B2 RuAl; PET-OMAD-S (machine-learned potential); G<sub>Hill</sub>: 98.94 GPa; VRH Young's modulus: 255.6 GPa; stiffness matrix element C11: 299.7 GPa; stiffness matrix element C12: 157.2 GPa; stiffness matrix element C44: 123.2 GPa; Poisson's ratio (Voigt–Reuss–Hill average): 0.292; vs lab value: shear modulus 106 GPa (polycrystal, experimental column of Table 8), Young's modulus 271 GPa (polycrystal, experimental column of Table 8), Poisson's ratio 0.28 (polycrystal, experimental column of Table 8)
CdZnS<sub>2</sub> (R3m, No. 160); HSE06@PBE; theoretical bandgap energy: 2.37 eV